{"compound": "CsF4Lu", "space_group": "No. 166", "method": "PET-MAD-S 1.6 (machine-learned potential)", "V/N [Å^3/atom]": 17.7}
{"compound": "Al2BaHfO6", "space_group": "No. 123", "system": "at p = 10 GPa", "method": "PET-MAD-S 1.6 (machine-learned potential)", "minimum optical phonon frequency ω_min at the Γ point (imaginary modes negative) [1/cm]": -223.9}
{"compound": "stishovite (O2Si)", "system": "[110] axis strained by +4.5%, remaining dimensions unchanged", "method": "BKS (force field)", "strain energy E_s [meV/atom]": 29.66, "uniaxial stress (tension positive) [GPa]": 25.33}
{"compound": "S2Se3Zn5", "space_group": "No. 119", "system": "under biaxial strain of +1.5% in the (100) plane", "method": "PBE", "m_h* (harmonic average over directions) [m_0]": 0.270, "strain energy E_s [meV/atom]": 3.401, "mean in-plane normal stress in the tension-positive convention [GPa]": 1.735}
{"compound": "β-BiI", "space_group": "C2/m", "system": "+1.5% biaxial strain in the (001) plane", "method": "PBE+D3(BJ)", "CBM effective mass [m_0]": 0.16, "observed": "BiI (C2/m): electron mass = 0.15 m_e (2.6e+18 carriers per cm³, in the basal plane, Shubnikov-de Haas cyclotron mass)"}
{"compound": "B5N6Sc", "space_group": "No. 187", "method": "PBE", "electronic density of states near the Fermi level (within about 0.4 eV) [states/eV per atom]": 0.114}
{"compound": "CdPbTi2", "space_group": "No. 47", "system": "(001) plane strained biaxially by +1.5%, remaining dimensions unchanged", "method": "PET-OMAD-S (machine-learned potential)", "remark": "without LO-TO splitting", "highest phonon wavenumber at q = 0 (without LO–TO splitting) [1/cm]": 202}
{"compound": "Ge2O8SiZr", "space_group": "No. 12", "method": "LDA", "a [Å]": 8.682, "lattice constant b [Å]": 5.910, "c-axis length [Å]": 4.446, "crystal density [g/cm^3]": 5.719, "⟨d_NN⟩ [Å]": 1.832, "conventional unit-cell parameter β [°]": 92.03}
{"compound": "PtCo2Al6", "space_group": "P4/mmm", "system": "at 4 GPa", "method": "PBEsol", "electronic density of states near the Fermi level (within about 0.2 eV) [states/eV per atom]": 0.498}
{"compound": "YIn3Ga2N6", "space_group": "P3m1", "method": "MACE-MPA-0 (machine-learned potential)", "V/N [Å^3/atom]": 12.3}
{"compound": "huebnerite MnO4W", "system": "under biaxial strain of +1.5% in the (100) plane", "method": "PBEsol", "CBM effective mass [m_0]": 1.65}
{"compound": "CHfMo2N3Ti", "space_group": "No. 156", "method": "revTPSS", "V/N [Å^3/atom]": 10.5}
{"compound": "AlN", "space_group": "F-43m", "system": "-1.6% biaxial strain in the (110) plane", "method": "PBE", "remark": "without LO-TO splitting", "highest phonon wavenumber at q = 0 (without LO–TO splitting) [1/cm]": 668, "observed": "AlN (F-43m): highest zone-centre phonon = 646 cm⁻¹ (film, infrared spectroscopic ellipsometry)"}
{"compound": "La5N4P", "space_group": "No. 12", "method": "PBE+D3", "electronic density of states near the Fermi level (within about 0.2 eV) [states/eV per atom]": 0.105}
{"compound": "Cl8HfZr", "space_group": "No. 3", "method": "PBE+D3(BJ)", "ΔH_f [eV/atom]": -1.93}
{"compound": "InN2Y", "space_group": "No. 129", "system": "under biaxial strain of +0.75% in the (001) plane", "method": "MACE-MPA-0+D3(BJ) (machine-learned potential)", "V/N [Å^3/atom]": 13.9}
{"compound": "S3SeTiW", "space_group": "No. 156", "system": "under biaxial strain of +1.5% in the (0001) plane", "method": "LDA", "remark": "doubtful", "electronic density of states near the Fermi level (within about 0.2 eV) [states/eV per atom]": 0.295}
{"compound": "GeSi3C3Sn", "space_group": "Pmm2", "system": "+1.5% uniaxial strain along [100]", "method": "GFN1-xTB (tight binding)", "electronic density of states near the Fermi level (within about 0.2 eV) [states/eV per atom]": 0.181, "strain energy E_s [meV/atom]": 1.857, "uniaxial stress (tension positive) [GPa]": 3.079}
{"compound": "FePt", "space_group": "No. 221", "system": "cell parameters taken from CoFe", "method": "EAM (force field)", "polycrystalline P-wave velocity [km/s]": 5.411, "polycrystalline shear wave velocity [km/s]": 2.489, "θ_D from elastic constants [K]": 371.2, "observed": "unstrained FePt (L1_0, P4/mmm): Debye temperature = 340 K (correlated Debye model)"}
{"compound": "FeO9Pb3Ta2", "space_group": "No. 8", "method": "r²SCAN", "computed lowest unoccupied minus highest occupied band energy on the Brillouin-zone sampling grid (can exceed the band gap, 0 if smaller than 0.1 eV) [eV]": 0.79}
{"compound": "Co2MoO8W", "space_group": "No. 3", "system": "uniaxial strain ∥ [100]: -2.4%", "method": "PET-OMat-S (machine-learned potential)", "V/N [Å^3/atom]": 11.2}
{"compound": "O4RuTi", "space_group": "No. 14", "system": "at p = 5 GPa", "method": "PBEsol", "largest Ti–ligand distance in the first coordination shell [Å]": 2.025, "change in cell volume [%]": -1.738}
{"compound": "AlGeNa", "space_group": "No. 216", "method": "r²SCAN", "computed E_g [eV]": 0.59}
{"compound": "FeLa2NaO6", "space_group": "No. 148", "system": "under biaxial strain of -1% in the (11-20) plane", "method": "PBEsol", "V/N [Å^3/atom]": 12.0}